When rock-salt AgCl [Fm-3m, cubic] is calculated with GFN1-xTB (tight binding), the bulk modulus B is 63 GPa. In the lab, it shows a bulk modulus of 44.04 GPa (face centered cubic).
We ran GGA-PBEsol on wurtzite ZnO [P63mc] (+2.25% biaxial strain in the (0001) plane) and found that its calculated band-gap energy is 0.74 eV. Experiment gives unstrained ZnO (adamantine, P63mc) a band gap of 3.3 eV (300 K).
We ran rigid-ion Morse (force field) on rutile SnO2 [P42/mnm] (-0.5% uniaxial strain along [001]) and found that its V/N is 11.9 Å³/atom. In the lab, unstrained SnO2 (P42/mnm) shows a volume of 11.92 Å³/atom (diffraction).
When ZnBa [R-3m, rhombohedral] is calculated with GGA-PBEsol, the cell parameter a is 5.657 Å, the unit-cell edge length c is 6.897 Å, the crystallographic density D<sub>x</sub> is 5.283 g/cm3, the ⟨d<sub>NN</sub>⟩ is 3.448 Å and the mean Zn–neighbor distance (8 nearest neighbors) is 3.459 Å.
We ran PET-MAD-S 1.6 (machine-learned potential) on zinc-blende CdS [F-43m, cubic] ((001) plane strained biaxially by -1.2%) and found that its energy difference ΔE with respect to the unstrained lattice is 0.893 meV atom⁻¹ and its avg. in-plane stress (+ = tension) is -0.480 GPa.
When hexagonal close-packed Zn (+1.2% uniaxial strain parallel to [11-20]) is calculated with GGA-PBEsol (remark: doubtful: the k-mesh, or the interpolation on it, may be too coarse), the energy difference ΔE with respect to the unstrained lattice is 1.036 meV atom⁻¹ and the applied uniaxial stress (σ > 0 for tension) is 1.929 GPa.
When AlBN2 [P3m1] is calculated with LDA, the calculated min. direct gap is 5.109 eV.
When rock-salt TiC [Fm-3m, cubic] (-1% uniaxial strain parallel to [111]) is calculated with GGA-PBEsol, the e-ph resistivity at 300 K (I ∥ ab) is 12.30 μΩ·cm, the c-axis resistivity due to electron-phonon scattering at 300 K is 11.28 μΩ·cm, the electron-phonon coupling constant λ is 0.188 and the conduction-electron mean free path at 300 K is 22.83 nm. In experiments on unstrained TiC (Fm-3m), the resistivity is 51 μΩ cm (298 K). In experiments on unstrained TiC (NaCl type, Fm-3m), the resistivity is 59.5 μΩ cm.
We ran HSE06 on CuAu-ordered AlGaAs<sub>2</sub> [P-4m2, tetragonal] ((110) plane strained biaxially by +1.2%) and found that its calculated band-gap energy is 1.71 eV.
We ran HSE06@PBE on Mg3Sb2 [P-3m1] (at 1 GPa) and found that its calculated band-gap energy is 0.62 eV. When Mg3Sb2 (hexagonal, P-3m1) at ambient pressure is measured, the band gap is 0.82 eV.
We ran GGA-PBEsol on GaSrGeH [P3m1, trigonal] and found that its elastic stiffness coefficient c<sub>33</sub> is 65.31 GPa, its elastic stiffness coefficient c<sub>44</sub> is 42.19 GPa, its ν (Hill average) is 0.180, its longitudinal wave velocity of the polycrystalline aggregate is 4.591 km/s, its v<sub>t</sub> (polycrystal) is 2.869 km/s and its Debye temperature derived from elastic moduli is 355.4 K.
When TiGeSi [Fdd2, orthorhombic] is calculated with revPBE (remark: doubtful: it includes the strain energy of another functional's geometry), the ΔE<sub>f</sub> is -0.43 eV atom⁻¹.
We ran GFN1-xTB (tight binding) on CuAu-ordered GaInP<sub>2</sub> and found that its V/N is 24.1 Å³/atom.
When PtCu [P-6m2] (on the lattice of AlCu) is calculated with r²SCAN, the Fermi velocity averaged over the Fermi surface is 6.984 10⁵ m/s, the Drude plasma energy ħω_p averaged over directions is 6.678 eV, the in-plane Drude plasma frequency is 7.597 eV, the c-axis Drude plasma frequency is 4.284 eV, the mean ρ<sub>0</sub> × λ over crystal directions is 8.609 10⁻¹⁶ Ω m² and the basal-plane ρλ is 6.783 10⁻¹⁶ Ω m².
We ran GGA-PBEsol on Pb<sub>3</sub>Mg<sub>8</sub>Si [Pm-3m, cubic] and found that its V/N is 25.0 Å³/atom.
We ran r²SCAN on TiNb<sub>2</sub>C<sub>3</sub> [P-3m1, trigonal] and found that its e-ph resistivity at 300 K (I ∥ ab) is 23.36 μΩ·cm, its c-axis resistivity due to electron-phonon scattering at 300 K is 21.89 μΩ·cm, its electron-phonon coupling constant λ is 0.731 and its conduction-electron mean free path at 300 K is 4.302 nm.
When wurtzite ZnSe [P6<sub>3</sub>mc, hexagonal] is calculated with GGA-PBE, the directional harmonic mean hole mass ⟨1/m<sub>h</sub>*⟩⁻¹ is 0.260 m0. When ZnSe (phase not stated) is measured, the hole mass is 0.6 m_e (300 K, zincblende and wurtzite not distinguished).
When Pt2Al3 [P-3m1] (-3% biaxial strain in the (0001) plane) is calculated with GGA-PBEsol, the electron-phonon resistivity at 300 K is 6.0 μΩ·cm.
We ran r2SCAN+SOC on Nb<sub>2</sub>TaHfN<sub>4</sub> [P4mm, tetragonal] (remark: doubtful: it includes the strain energy of another functional's geometry) and found that its ΔE<sub>f</sub> is -1.29 eV atom⁻¹.
When K<sub>2</sub>ICl [P4/mmm, tetragonal] is calculated with GGA-PBE, the V/N is 40.2 Å³/atom.
When ZrHf<sub>3</sub>N<sub>4</sub> [P4/mmm, tetragonal] is calculated with GGA-PBEsol, the ΔE<sub>f</sub> is -1.96 eV atom⁻¹.
We ran r²SCAN on Si<sub>2</sub>N [P4<sub>2</sub>/mnm, tetragonal] and found that its N(E) within ~0.2 eV of E<sub>F</sub> is 0.255 states/eV per atom.
When wurtzite SiGe ((0001) plane strained biaxially by +2.4%) is calculated with GFN1-xTB (tight binding), the V/N is 24.0 Å³/atom.
We ran PET-OMat-S (machine-learned potential) on VGeSi [P4/nmm, tetragonal] and found that its arithmetic mean of the Voigt and Reuss shear moduli is 96.58 GPa, its VRH Young's modulus is 236.7 GPa, its elastic stiffness coefficient c<sub>11</sub> is 214.8 GPa, its elastic stiffness coefficient c<sub>12</sub> is 151.6 GPa, its elastic stiffness coefficient c<sub>13</sub> is 81.05 GPa and its elastic stiffness coefficient c<sub>33</sub> is 238.7 GPa.